DFT results

SrW$_5$Si$_3$ [Pmma, orthorhombic] was studied in r2SCAN, where its calculated band-gap energy equals 0.00 eV.

Within r2SCAN, Co$_{13}$Ni$_{10}$B$_6$ [Fm$\bar{3}$m, cubic] is found to have a calculated band-gap energy of 0.00 eV.

ScTiSbO$_6$ [P4$_2$nm, tetragonal] was studied in r²SCAN+rVV10, where its calculated band-gap energy equals 2.39 eV.

Within r²SCAN+rVV10, MnGeS3 [C2] is found to have a calculated band-gap energy of 1.02 eV.

Within revTPSS, FeRhAl$_2$ [P4/mmm, tetragonal] is found to have a calculated band-gap energy of 0.00 eV.

Within GW (G0W0@r²SCAN), antifluorite Li2Se [Fm-3m] (start: r²SCAN) is found to have a calculated band-gap energy of 4.95 eV.

Within r²SCAN+rVV10, Zn$_4$SnO$_5$ [Pca2$_1$, orthorhombic] is found to have a calculated band-gap energy of 0.78 eV.

Within HSEsol, Cs$_2$SbCl$_6$ [I4$_1$/amd, tetragonal] is found to have a calculated band-gap energy of 0.88 eV.

gadolinium oxide [R$\bar{3}$c, rhombohedral] was studied in r2SCAN, where its calculated band-gap energy equals 4.45 eV. Experimentally, Gd2O3 (cubic, Ia-3) has a band gap of 5.4 eV.

AgTiO$_3$ [Cmmm, orthorhombic] was studied in HSE06, where its calculated band-gap energy equals 0.00 eV.

CsRbO [R-3m] was studied in HSE06, where its calculated band-gap energy equals 1.80 eV.

Within HSE06, GaGe2As [I-42d] is found to have a calculated band-gap energy of 0.63 eV.

Within r²SCANh, Cs$_7$(CN)Br$_6$ [R3, rhombohedral] is found to have a calculated band-gap energy of 5.97 eV.

Within HSE06, MgZnSe2 [R3m] is found to have a calculated band-gap energy of 2.68 eV.

RbBaHgSb [P4/nmm, tetragonal] was studied in HSE06, where its calculated band-gap energy equals 1.23 eV.

BaMn3FeF11 [R3] was studied in HSE06, where its calculated band-gap energy equals 3.09 eV.

Zn$_3$CrN$_4$ [P$\bar{4}$3m, cubic] was studied in r2SCAN, where its calculated band-gap energy equals 0.40 eV.

Within HSE06, Si$_4$C$_2$ON$_2$ [Pnma, orthorhombic] is found to have a calculated band-gap energy of 4.19 eV.

HgTeS$_3$ [R3c, rhombohedral] was studied in HSE06, where its calculated band-gap energy equals 2.30 eV.

RhSeF [P6$_3$mc, hexagonal] was studied in HSE06, where its calculated band-gap energy equals 2.26 eV.

A15 Cr$_3$Ge was studied in PBEsol, where its calculated band-gap energy equals 0.00 eV. As measured, it has a band gap of 0 eV (A15, a metal, no gap).

Within r²SCAN+rVV10, YPtTiTe5 [P3] is found to have a calculated band-gap energy of 0.00 eV.

SrCoN [I4/mmm] was studied in HSE06, where its calculated band-gap energy equals 0.73 eV.

YAuRu$_2$O$_6$ [P4/nbm, tetragonal] was studied in r2SCAN, where its calculated band-gap energy equals 0.11 eV.

ilmenite sodium antimonate [R$\bar{3}$, rhombohedral] was studied in HSE06, where its calculated band-gap energy equals 4.69 eV. In the lab, it shows a band gap of 3.6 eV (ilmenite).

Within HSE06, KNaAg$_2$(NO$_3$)$_2$F$_2$ [Imm2, orthorhombic] is found to have a calculated band-gap energy of 3.26 eV.

TlCu$_3$O$_4$ [Fm$\bar{3}$m, cubic] was studied in r²SCAN+U, where its calculated band-gap energy equals 0.55 eV.

MgW$_2$CN$_2$ [P6$_3$/mmc, hexagonal] was studied in HSE06 (remark: without spin-orbit coupling), where its calculated band-gap energy equals 0.00 eV.

Within HSE06, ordered Ba$_{0.5}$Sr$_{0.5}$I$_2$ [P2$_1$/m, monoclinic] is found to have a calculated band-gap energy of 4.32 eV.

CoBr2 [Pna21] was studied in HSE06, where its calculated band-gap energy equals 4.06 eV. Experimentally, CoBr2 (P-3m1) has a band gap of 3.0 eV (film, 1 layer, scanning tunnelling spectroscopy).

Within r2SCAN, InMoO [P2/m, monoclinic] is found to have a calculated band-gap energy of 0.00 eV.

CaTi2V2N5 [C2/m] was studied in PBEsol, where its calculated band-gap energy equals 0.00 eV.